Computed values

In the lab, CuGaS2 (I-42d) shows a hole mass of 0.69 m_e (single crystal, Hall-effect analysis). We ran a calculation of effective masses (r2SCAN on HSE06+D3's structure, without spin-orbit coupling) on chalcopyrite copper gallium sulfide and found that its hole mass in the lightest direction is 0.71 mₑ, its hole mass in the heaviest direction is 1.04 mₑ, its holes' distance to the next band at their edge is 0.14 eV, its electrons' least distance to the next band, among the states near their edge is 0.83 eV, its holes' least distance to the next band, among the states near their edge is 0.07 eV and its distance from the electrons' edge to the other spin's is 0.00 eV.
We ran DFT (r2SCAN) on Mg$_2$Ni$_3$Si Laves phase and found that its density is 5.41 g/cm³, its energy above competing phases is -35 meV/atom, its cohesive energy is 4.12 eV/atom and its states at Fermi level is 0.37 per eV per atom.
When ScTaO$_3$F$_2$ (Pba2, No. 32) is calculated with PBE0, the volume is 13.1 Å³ per atom.
When SnWO$_3$F$_2$ (P1, No. 1) is calculated with an independent-particle absorption spectrum (r2SCAN, shifted to HSE06's gap), the birefringence at 589 nm is 0.111, the refractive index at 589 nm is 2.12 and the calculated height of the onset of absorption above the band gap is 1.54 eV.
We ran DFT (PBEsol) on NaPtSb (F$\bar{4}$3m, No. 216) and found that its energy of formation is -0.28 eV per atom.
When LaRuH$_5$ (Immm, No. 71) is calculated with DFT (r2SCAN), the calculated band gap is 0.50 eV.
When Bi5O4S2Cl3 (I4mm) is calculated with r2SCAN+rVV10, the density is 7.63 g/cm³, the energy above competing phases is 4 meV/atom and the cohesive energy is 3.69 eV/atom.
When NaInTi2O2 (P-6m2) is calculated with DFT (r2SCAN), the energy of formation is -1.81 eV per atom.
When ZrCuP (Pnma, No. 62) (wavelength: 633, thickness: 10) is calculated with PBEsol, for the best-conducting or the mean polarisation (remark: above a zero of ε1 at 1.06 eV that is too damped to count), the energy of the lowest plasmon for the best-conducting or the mean polarisation is 18.87 eV.
When two-layer pseudowollastonite (CaSiO3) (C2/c) is calculated with hybrid DFT (HSE06), the calculated band gap is 6.52 eV.
We ran DFT (r2SCAN) on K2NaBF6 (Fm-3m) and found that its electronic permittivity is 2.07, its lowest optical vibration is 122 cm⁻¹, its highest vibration at Γ, with the longitudinal shift is 699 cm⁻¹ and its polar coupling factor 1/ε∞ − 1/ε0 is 0.400.
We ran hybrid DFT (HSE06) on potassium magnesium chloride (KMgCl$_3$) (Pm$\bar{3}$m, No. 221) and found that its net moment is 0.00 μB per atom.